DFT results

B1 SrS, using the r2SCAN-rVV10 relaxed structure by PBEsol-1/2 -> theoretical band gap 4.28 eV [observed: band gap = 4.3 eV (face-centred cubic)]
Er2CdS4 [Fd-3m] by HSEsol -> lattice constant a 11.053 Å [observed: a = 11.135 Å (spinel)]
Cu₃Ba₂O₄Cl₂ [No. 139] by revPBE -> lattice constant a 5.585 Å, lattice constant c 14.832 Å [observed: a = 5.517, c = 13.808 Å (diffraction)]
InCdCsTe₃ [No. 15] by r²SCAN+rVV10 -> energy of formation -0.79 eV per atom
AlB2-type ZrB₂ by B3LYP -> isotropic shear modulus 231 GPa, isotropic Young's modulus 523 GPa, isotropic Poisson's ratio 0.134, elastic constant C11 565 GPa, elastic constant C12 60.6 GPa, elastic constant C13 114 GPa [observed: shear modulus = 221 GPa, Young's modulus = 490 GPa (ceramic, >95% dense), Poisson's ratio = 0.14 (298 K), C11 = 568 GPa (hexagonal), C12 = 56.9 GPa (single crystal, 300 K), C13 = 120.5 GPa (single crystal, 300 K)]
NaBa2Cu3S5 [C2/m] by HSEsol -> lattice constant a 16.387 Å, lattice constant b 5.481 Å, lattice constant c 10.262 Å, cell angle β 98.50 degrees
Ga₃Sc₅ [No. 193] by PBE -> energy of formation -0.52 eV per atom [observed: formation enthalpy = -475 kJ/mol, or -0.616 eV per atom (give or take 0.021, by high-temperature direct synthesis calorimetry)]
perovskite NiKF₃ by BEEF-vdW -> volume 13.9 Å³ per atom
ZrGeTe₄ [No. 36] by r²SCAN+D4 -> lattice constant a 4.013 Å, lattice constant b 16.370 Å, lattice constant c 11.098 Å [observed: a = 3.986, b = 15.95, c = 11.021 Å (orthorhombic layered, single crystal XRD, on the paper's own axes)]
layered CoLiO₂ by BLYP -> elastic constant C33 211 GPa, elastic constant C44 41.6 GPa, elastic constant C66 120 GPa
epsilon-SnCu₃ [No. 63] by LAK -> energy of formation 0.08 eV per atom [observed: SnCu3 (ε): formation enthalpy = -33 kJ/mol (298 K)]
zinc-blende CdTe [F-43m] by LAK -> elastic constant C33 47.5 GPa, elastic constant C44 17.7 GPa, elastic constant C66 17.7 GPa [observed: C44 = 20.95 GPa (zincblende, 77 K)]
cubic SrCl₂ by revPBE+D3 -> highest phonon at Γ with LO-TO splitting 225 cm⁻¹, LO phonon at Γ 225 cm⁻¹ [observed: zone-centre LO phonon = 243 cm⁻¹ (fluorite)]
Pb₃B₃O₁₀N [No. 62] by RPBE (remark: it relaxed far from the starting structure) -> volume 15.7 Å³ per atom [observed: volume = 13.46 Å³/atom (293 K, diffraction)]
orthorhombic VInO₄ by PBE0 -> isotropic shear modulus 46.5 GPa, isotropic Young's modulus 119 GPa, isotropic Poisson's ratio 0.281, elastic constant C11 220 GPa, elastic constant C12 71.8 GPa, elastic constant C13 77.2 GPa
NdB₆ [No. 221] by LAK -> lattice constant a 4.144 Å [observed: a = 4.126 Å (CaB6 type, single crystal, X-ray diffraction)]